Calculated properties

BaTb2PdO5 (P4/mbm) was studied in DFT-r2SCAN, where its formation energy from the elements equals -2.98 eV/atom.

Within DFT-r2SCAN, Be2SiO4 (R-3) is found to have an electron density-of-states effective mass of 0.51 m0, an effective density of states for electrons at room temperature of 9.2e+18 per cm³, a ΔE to next CB of 2.29 eV, an effective hole mass of 3.7 m0, a hole DOS mass mdh of 5.3 m0 and an effective density of states in the valence band at room temperature of 3e+20 per cm³.

LiCrGe2O6 (P21/c) was studied in r²SCAN+U, where its V/N equals 10.8 Å^3/atom. When it is measured, the volume is 10.79 Å³/atom (295 K, diffraction).

Within DFT-r2SCAN, Ca4Ag3Al (Pmm2) is found to have a stiffness coefficient c44 of 19.8 GPa, a stiffness coefficient c55 of 15.7 GPa and a stiffness coefficient c66 of 25.7 GPa.